Task: estimate the r2SCAN result for Ga3BN4 (Cm).
Answer: cell volume per atom 10.0 Å³/atom

Task: estimate the PET-OMat-S (machine-learned potential) result for In$_{2}$LaRh$_{2}$Zn (No. 66).
Answer: cell volume per atom 20.7 Å³/atom

Task: estimate the HSE06 result for Si5C (P3m1) (at 2 GPa).
Answer: cell volume per atom 16.4 Å³/atom

Task: estimate the MACE-MPA-0 (machine-learned potential) result for cubic triniobium tin ([111] axis strained uniaxially by -2%).
Answer: cell volume per atom 18.9 Å³/atom
In the lab, unstrained Nb3Sn (Pm-3n) shows a volume of 18.33 Å³/atom (diffraction).

Task: estimate the mBEEF result for Ag$_{3}$Sc$_{2}$ (No. 139).
Answer: cell volume per atom 19.3 Å³/atom

Q: What does rMS-RPBEl give for AlBaGe$_{2}$In (No. 156)?
A: The cell volume per atom is 27.1 Å³/atom.

Q: What does r2SCAN-L give for AlC$_{2}$Ti (No. 123)?
A: The cell volume per atom is 9.9 Å³/atom.

Task: estimate the r2SCAN result for ordered Rb$_{0.5}$Li$_{0.5}$Br (No. 71) ([100] axis strained uniaxially by -0.75%).
Answer: cell volume per atom 31.4 Å³/atom
In experiments on unstrained Rb0.5Li0.5Br (Cmcm), the volume is 31.56 Å³/atom (diffraction).

Q: What does PBEsol give for Ir4Mg3In5 (P-43m)?
A: The cell volume per atom is 20.5 Å³/atom.

Task: estimate the PBEsol result for SiTiZn$_{2}$ (No. 123).
Answer: cell volume per atom 13.8 Å³/atom

Task: estimate the PBEsol result for InMgPt$_{2}$ (No. 139) ((001) biaxial strain, ε = -3%).
Answer: cell volume per atom 15.8 Å³/atom

Q: What does HSE06 give for In3AlSb2As2 (C2) (at 1 GPa)?
A: The cell volume per atom is 29.5 Å³/atom.

Q: What does rev-vdW-DF2 give for LaTaO4 (Cmc21)?
A: The cell volume per atom is 13.6 Å³/atom.
In experiments on LaTaO4 (Cmc21), the volume is 13.70 Å³/atom (diffraction).

Task: estimate the HSE06 result for Pt$_{3}$Ru (No. 65).
Answer: cell volume per atom 14.6 Å³/atom

Q: What does PBEsol give for Mg$_{2}$PRh$_{2}$ (No. 127)?
A: The cell volume per atom is 15.6 Å³/atom.

Task: estimate the optB88-vdW result for Cd$_{2}$MgSeTe$_{2}$ (No. 5).
Answer: cell volume per atom 28.3 Å³/atom